First-principles data

Q: What does r2SCAN+rVV10 give for a two-dimensional crystal of BiFS (P3m1, No. 156) (2L) (remark: doubtful)?
A: The ionization potential (IP) is 7.3 eV.

Q: What does HSE06 give for a (1 0 0) slab of BaCuFSe (P4/nmm, No. 129) (8.3 Å thick)?
A: The ionization potential (IP) is 4.2 eV.
Experimentally, BaCuFSe (P4/nmm) has an ionisation energy of 5.17 eV (film, XPS/UPS).

Q: What does HISS give for a (0 1 0) slab of cesium silver chloride Cs2AgCl7 (I4/mmm, No. 139) (3.8 Å thick)?
A: The ionization potential (IP) is 7.8 eV.

Q: What does rev-vdW-DF2 give for a (0 1 0) slab of GeN4Si2 (P2_1/m, No. 11) (7.4 Å thick)?
A: The ionization potential (IP) is 6.0 eV.

Q: What does r2SCAN give for the (10-10) surface of ScAg2InO4 (P-3m1) (11.2 Å film)?
A: The ionization potential (IP) is 5.6 eV.

Task: estimate the r2SCAN+D3(BJ) result for a two-dimensional crystal of hafnium platinum sulfide Hf3PtS8 (P2/m, No. 10) (1L nanosheet).
Answer: ionization potential (IP) 6.5 eV

Task: estimate the MS0 result for a (1 0 0) slab of cesium nickel hydride Cs2NiH4 (I4/mmm, No. 139) (12.2 Å thick).
Answer: ionization potential (IP) 2.8 eV

Q: What does r2SCAN+SOC give for a (10-10) slab of beta-strontium cyanamide (R-3m, No. 166) (3.4 Å thick)?
A: The ionization potential (IP) is 4.0 eV.

Task: estimate the HISS result for the (010) surface of InGa2Al2Sb5 (Cm) (6.6 Å film).
Answer: ionization potential (IP) 5.3 eV

Task: estimate the LDA result for a (0 1 0) slab of As3BiSe6 (P2_1/m, No. 11) (5.7 Å thick).
Answer: ionization potential (IP) 5.5 eV

Task: estimate the vdW-DF3-opt2 result for a (1 0 0) slab of silver copper indium sulfide AgCuIn2S4 (I-42m, No. 121) (14.1 Å thick).
Answer: ionization potential (IP) 6.0 eV

Q: What does TASK give for a (11-20) slab of AlAsGaP (P3m1, No. 156) (7.8 Å thick)?
A: The ionization potential (IP) is 5.8 eV.

Task: estimate the TASK result for a (1 1 0) slab of AsLa2Sb (P4/mmm, No. 123) (12.6 Å thick).
Answer: ionization potential (IP) 3.7 eV

Q: What does PBEsol give for the (100) surface of InGa4P2As3 (I-4m2) (6.0 Å film)?
A: The ionization potential (IP) is 5.0 eV.

Task: estimate the r2SCAN result for a (0 1 0) slab of strontium lead tin oxide Sr2PbSnO6 (P2_1/c, No. 14) (11.8 Å thick).
Answer: ionization potential (IP) 6.3 eV

Q: What does r2SCAN+D3(BJ) give for the (100) surface of BiGaO3 (Pnma) (8.4 Å film)?
A: The ionization potential (IP) is 5.8 eV.

Task: estimate the mBEEF result for a two-dimensional crystal of lutetium indium iodide LuInI6 (C2, No. 5) (1L nanosheet).
Answer: ionization potential (IP) 7.0 eV

Task: estimate the LDA result for a (1 1 0) slab of GeSi3 (I-42d, No. 122) (3.9 Å thick hydrogen-passivated film).
Answer: ionization potential (IP) 5.2 eV

Task: estimate the HSEsol result for the (100) surface of RbSnCl3 (P21/m) (5.5 Å film).
Answer: ionization potential (IP) 7.1 eV

Q: What does r2SCAN+rVV10 give for a (11-20) slab of potassium zinc antimonide K4ZnSb2 (R-3m, No. 166) (8.9 Å thick)?
A: The ionization potential (IP) is 3.1 eV.

Q: What does r2SCAN+D4 give for the (110) surface of Sr2AgBi (Fm-3m) (5.6 Å film)?
A: The ionization potential (IP) is 2.9 eV.

Task: estimate the r2SCAN result for a two-dimensional crystal of CdCl2 (cadmium(II) chloride) (R-3m, No. 166) (5L).
Answer: ionization potential (IP) 8.3 eV

Q: What does LDA give for a (11-20) slab of PbS (lead(II) sulfide) (P6_3/mmc, No. 194) (12.2 Å thick)?
A: The ionization potential (IP) is 4.4 eV.
Measurements on PbS (Fm-3m) find an ionisation energy of 5 eV (photoemission threshold).

Task: estimate the LAK result for the (11-20) surface of InBiTe2 (R-3m) (9.0 Å film).
Answer: ionization potential (IP) 4.1 eV